Computed values

1. laitakarite (Bi4Se3), uniaxial strain ∥ [11-20]: -1.2%: rVV10 volume 31.8 Å³ per atom [measured: unstrained Bi4Se3 (R-3m): volume 30.08 Å³/atom (diffraction)]
2. K2RuCl6 (potassium hexachlororuthenate(IV)) (P-3m1): GAM net moment 0.22 μB per atom
3. iron nickel selenide (FeNiSe2) (Pnnm): MACE-MPA-0 (machine-learned potential) bulk modulus 72 GPa
4. CS2 (carbon disulfide) (Cmce), at 4 GPa: r2SCAN+D4 volume 19.9 Å³ per atom
5. scandium hafnium gold silicide (ScHfAu4Si2) (Amm2): HSE06 density of states within about 0.2 eV of the Fermi level 0.222 states/eV per atom
6. C3H5N5 (P21/c), at 4 GPa: r2SCAN+D3(BJ) lattice constant a 6.635 Å, lattice constant b 6.598 Å, lattice constant c 9.067 Å, density 1.922 g/cm³, mean distance to the nearest neighbour 1.164 Å, shortest distance from H to its first shell of neighbours 1.028 Å
7. barium cerium manganese oxide (BaCeMn2O6) (P4/mmm): PBEsol+U density of states within about 0.2 eV of the Fermi level 0.914 states/eV per atom, spin polarisation near the Fermi level 75.54 %, largest spin moment on one atom 2.856 μB
8. C13H16Ru (P212121), at 2 GPa: HSE06+D3 computed band gap 4.22 eV
9. Ba4AsTe2I (I4/mmm): M06-SX computed smallest direct gap 1.509 eV, hole mass (harmonic mean over directions) 0.530 m_e
10. intermetallic Co4CuIn5 (P4/mmm): PET-OMat-S (machine-learned potential) energy of formation 0.13 eV per atom
11. zinc-blende lead telluride: LDA volume 45.6 Å³ per atom [measured: PbTe (Fm-3m): volume 33.73 Å³/atom (diffraction)]
12. LiScSn2O6 (R3): r2SCAN (remark: doubtful) hole mass (harmonic mean over directions) 3.625 m_e